Computed values

* GeSiC (Imm2, No. 44), +2% biaxial strain in the (001) plane: GFN1-xTB (tight binding) (remark: doubtful: the gap is so narrow that the bands may be crossed or inverted) computed bandgap 0.10 eV
* HfZrMn4 (P63mc), spins ferromagnetic: LDA computed bandgap 0.00 eV
* SnInMgAu2 (P-6m2, No. 187): MACE-MPA-0 (machine-learned potential) lowest zone-center optical phonon frequency (negative if imaginary) 30.50 cm⁻¹
* MoWSe4, two-dimensional structure: optB86b-vdW electron effective mass 0.46 m₀
* LiBiSe3 (R-3c): LDA density of electronic states g(E) within roughly 0.2 eV on either side of the Fermi level 0.609 states/eV per atom
* Fe7MnB4 (Cmm2, No. 35), +2.4% biaxial strain in the (001) plane, other dimensions held: PBEsol ⟨d_NN⟩ 2.146 Å, minimum first-shell distance around Mn 2.179 Å, longest center-to-vertex distance in the Mn coordination polyhedron 2.702 Å
* CoO (I-4m2): SevenNet-0 (machine-learned potential) (remark: doubtful) cell volume per atom 12.1 Å^3/atom [expt.: CoO (Fm-3m): volume 9.71 Å³/atom (diffraction)]
* AlBN2 (P-3m1, No. 164): PBEsol+D3 harmonic mean of the directional hole effective masses 2.435 m₀
* B1 tantalum carbide: PBEsol (remark: without LO-TO splitting) highest optical phonon frequency at Γ 566 cm⁻¹
* γ-gallium selenide (R3m, No. 160), +1.6% biaxial strain in the (0001) plane: PBE+D3(BJ) cell volume per atom 25.1 Å^3/atom [expt.: unstrained GaSe (P63/mmc): volume 24.24 Å³/atom (diffraction)]
* L11 CoPt (R-3m), -1.5% uniaxial strain along [0001]: PBE net magnetic moment μ 1.06 μ_B/atom [expt.: unstrained CoPt (tetragonal, P4/mmm): saturation moment per atom 1.18 μB]
* ZrTi3Si8 (Cm, No. 8): r2SCAN density of electronic states g(E) within roughly 0.4 eV on either side of the Fermi level 0.257 states/eV per atom
* SnIn3Cu2Ag2 (Pmm2, No. 25): r2SCAN cell volume per atom 19.5 Å^3/atom
* ThCN (C2/m, No. 12), -2% biaxial strain in the (100) plane: r2SCAN total (electronic + ionic) dielectric constant 19.1
* TaOSe (Cmmm, No. 65): LDA density of electronic states g(E) within roughly 0.2 eV on either side of the Fermi level 0.493 states/eV per atom
* Ag3LaBa2O7 (Pmmm, No. 47): PBE density of electronic states g(E) within roughly 0.4 eV on either side of the Fermi level 0.190 states/eV per atom